Computed values

According to r2SCAN, SnNbBa2O6 in P4/mmm (at 15 GPa) has a cell volume per atom of 13.0 A^3/atom.
At the PET-MAD-S 1.6 (machine-learned potential) level, NbInPb2O6 in P4/mmm shows a cell volume per atom of 13.8 A^3/atom.
According to MACE-MPA-0+D3(BJ) (machine-learned potential), 1T-SnSe2 in P-3m1 (+1% uniaxial strain along [11-20]) has a cell volume per atom of 25.9 A^3/atom. When unstrained SnSe2 (P-3m1) is measured, the volume is 25.74 Å³/atom (diffraction).
At the PBEsol level, VInC2 in R3m shows a cell volume per atom of 13.6 A^3/atom.
According to PBEsol, AlInO3 in R-3c has a cell volume per atom of 10.0 A^3/atom.
According to PET-MAD-S 1.6 (machine-learned potential), BiK2CPO7 in P21/m (+1.5% uniaxial strain along [100]) has a cell volume per atom of 17.2 A^3/atom.
At the PBE level, wurtzite InSb in P63mc (+2% biaxial strain in the (11-20) plane) shows a cell volume per atom of 37.5 A^3/atom. In experiments on unstrained InSb (F-43m), the volume is 34.12 Å³/atom (diffraction).
At the PBEsol level, TiVSi in F-43m shows a cell volume per atom of 17.4 A^3/atom.
According to PBE+D3(BJ), Re2S3Se in P3m1 has a cell volume per atom of 17.4 A^3/atom.
At the MACE-MPA-0+D3(BJ) (machine-learned potential) level, SnGeSiN4 in P21/m (-2% biaxial strain in the (001) plane) shows a cell volume per atom of 12.8 A^3/atom.
At the rev-vdW-DF2 level, SnZnSSe in P-6m2 (at 1 GPa) shows a cell volume per atom of 27.6 A^3/atom.
At the PBE level, InAg2 in P63/mmc shows a cell volume per atom of 19.7 A^3/atom.